Computed values

According to DFT (LDA), Hf₃VAlSi₃ (Pm, No. 6) has a volume per atom of 15.8 Å³ per atom.

According to DFT-PBEsol, Sr2AlTaO6 (P4/mmm) (on the lattice of Ba2AlTaO6) has an elastic stiffness c33 of 213.5 GPa, an elastic stiffness c44 of 99.92 GPa, a Poisson's ratio (Hill) of 0.211, a polycrystalline P-wave velocity of 6.590 km/s, a transverse wave speed cT in a polycrystalline solid of 3.988 km/s and a ΘD (elastic) of 562.4 K.

According to PET-OMAD-S (machine-learned potential), cuprite (Cu₂O) has a lowest optical-branch frequency at the BZ center (negative for an imaginary mode) of 37.04 cm^-1.

At the DFT-PBEsol level, Sc₂O₃ (R3̄c, No. 167) shows a volume per atom of 11.6 Å³ per atom. Experiment gives Sc2O3 (Ia-3) a volume of 11.89 Å³/atom (296 K, diffraction).

At the rVV10 level, GaSe (P6̄m2, No. 187) shows a theoretical minimum direct band gap of 0.622 eV. In experiments on it, the smallest direct gap is 2.03 eV (ε, single crystal, optical absorption).

According to PBE0@PBE, CsPbCl₃ (Pnma, No. 62) (on the lattice of CsPbBr3) has a theoretical energy band gap of 4.98 eV.

According to DFT-r2SCAN, Sr2BiTaO6 (R-3) has a calculated density of 7.377 g/cm³, a ⟨dNN⟩ of 2.131 angstrom, a lattice parameter a of 6.014 angstrom, a cell length c of 14.25 angstrom and an average distance from the Sr site to its 6 nearest neighbors of 2.649 angstrom.

According to PBE+rVV10L, VTaSe4 (P-6m2) (+1.6% biaxial strain in the (0001) plane) has a D(E) averaged from about 0.2 eV below to about 0.2 eV above EF of 0.658 states/eV per atom, an electron spin polarization in an energy window around EF of -25.81 % and a largest local spin magnetic moment μ_spin of 0.896 Bohr magnetons.

According to DFT-PBEsol, Na₅LiSe₆ (P6̄2m, No. 189) (+1.6% uniaxial strain along [001]) has a lattice parameter a of 7.838 angstrom, a cell length c of 5.481 angstrom, a calculated density of 3.353 g/cm³, a ⟨dNN⟩ of 2.707 angstrom, a min. Na–1NN distance of 2.953 angstrom and a distance from Na to its farthest first-shell neighbor of 3.098 angstrom.

At the DFT-PBEsol level, a sheet of PbSnI6 (+2.4% biaxial strain in its plane) shows a theoretical minimum direct band gap of 1.103 eV.

According to DFT-PBE, Bi₂RuFeO₆ (R3, No. 146) (+2.4% biaxial strain in the (0001) plane, other dimensions held) (remark: not the ground state) has a ⟨dNN⟩ of 2.092 angstrom, a min. Fe–1NN distance of 1.989 angstrom and a distance from Fe to its farthest first-shell neighbor of 2.285 angstrom.

According to PBE0, Ti3ZrO8 (P-4m2) (on the lattice of Hf3ZrO8) has a theoretical minimum direct band gap of 4.413 eV.

At the DFT-PBEsol level, CoSbO₄ (I4̄m2, No. 119) (+0.8% biaxial strain in the (100) plane) (remark: doubtful) shows a largest local spin magnetic moment μ_spin of 0.921 Bohr magnetons.

According to PET-MAD-S 1.6 (machine-learned potential), delta′-Ti2N (I41/amd) (+2% biaxial strain in the (100) plane) has a strain-induced change in total energy of 10.99 meV/atom and a mean in-plane stress σ∥ (positive = tensile) of 6.809 GPa.

At the DFT-PBEsol level, FeCoNi (I4mm) shows a net magnetization of 1.64 μ_B/atom. Experimentally, Fe0.3333Co0.3333Ni0.3333 (alloy, Fm-3m) has a saturation moment per atom of 1.7 μB (5 K, SQUID magnetometry).

At the DFT-HSE06 level, ScCu₂InO₄ (P3̄m1, No. 164) (+2% uniaxial strain along [1-100], other dimensions held) shows a theoretical energy band gap of 1.88 eV.

At the DFT-PBE level, cubic perovskite PbSnO₃ shows a volume per atom of 14.4 Å³ per atom. Experiment gives PbSnO3 (Fd-3m) a volume of 15.39 Å³/atom (diffraction).

At the rev-vdW-DF2 level, CdSiTe₂ (P6̄m2, No. 187) shows a ΔHf of 0.10 eV per atom.

At the DFT-PBEsol level, LiCu₂Al₂ (P4/nmm, No. 129) (remark: doubtful) shows a D(E) averaged from about 0.2 eV below to about 0.2 eV above EF of 0.401 states/eV per atom.

At the DFT-PBE level, AgCuAl (I4mm) shows a ΔHf of -0.10 eV per atom.

At the DFT-PBEsol level, Ti₃TaAl₈ (Imm2, No. 44) (-2% biaxial strain in the (010) plane) shows a volume per atom of 15.2 Å³ per atom.

According to WC, Ca3Pb (Pm-3m) (-1% biaxial strain in the (110) plane) (remark: doubtful: the average over energy may be far from the value at the Fermi level itself, and can even change the other way) has a D(E) averaged from about 0.2 eV below to about 0.2 eV above EF of 0.654 states/eV per atom and an average Fermi velocity of 1.771 10⁵ m/s.

According to DFT-PBE, AlSbP₂Br₂ (P2/m, No. 10) (on the lattice of AlSbP2Cl2) (remark: doubtful) has a D(E) averaged from about 0.2 eV below to about 0.2 eV above EF of 0.237 states/eV per atom.

According to Stillinger-Weber (force field), CdHgSe2 (P-4m2) (-1.5% biaxial strain in the (001) plane) has a volume per atom of 27.5 Å³ per atom.

According to DFT-PBE, FeTeS (Pmn21) (+2.25% shear strain between [001] and [100]) has a strain-induced change in total energy of 1.830 meV/atom and a τ of 1.469 GPa.

At the AM05 level, BeSiCO (Pmm2, No. 25) shows a theoretical energy band gap of 0.53 eV.

At the PET-MAD-S 1.6 (machine-learned potential) level, Pt₄SiPb₃ (Pm, No. 6) (remark: doubtful: it relaxed to a cell whose proportions differ from the given one's by over 8%) shows a ΔHf of -0.30 eV per atom.

At the DFT-PBE level, TiTaCAl (R3m, No. 160) (+3% uniaxial strain along [11-20]) shows a D(E) averaged from about 0.2 eV below to about 0.2 eV above EF of 0.366 states/eV per atom, an average Fermi velocity of 3.372 10⁵ m/s, a strain-induced change in total energy of 10.30 meV/atom and a stress along the uniaxial loading direction (positive for tension) of 7.239 GPa.

According to DFT-PBE, Na₂TaSbO₆ (R3̄, No. 148) has a calculated density of 6.130 g/cm³, a ⟨dNN⟩ of 2.073 angstrom, a lattice parameter a of 5.528 angstrom, a cell length c of 13.65 angstrom and an average distance from the Na site to its 3 nearest neighbors of 2.392 angstrom.

According to DFT (LDA), FePt₂Ni (P4/mmm, No. 123) has a net magnetization of 1.14 μ_B/atom.

At the DFT-PBE level, MoRh (P6̄m2, No. 187) shows a volume per atom of 14.9 Å³ per atom.

At the PBE+U level, Gd2Pt3Si2 (Pbam) shows a ΔHf of -1.15 eV per atom.